[GFN1-xTB (tight binding)] As₂B₃N₂Sb (P3m1): average volume per atom = 12.1 Å3/atom
[r²SCAN] Al₃AsIn₃Sb₅ (Pmm2): average volume per atom = 31.0 Å3/atom
[rSCAN] GaAlAs2 (Pmc21) (remark: doubtful: the cell isn't fully relaxed): average volume per atom = 22.8 Å3/atom
[r²SCAN] LiPd2Sn (Fm-3m): average volume per atom = 15.6 Å3/atom [lab value: volume 15.36 Å³/atom (diffraction)]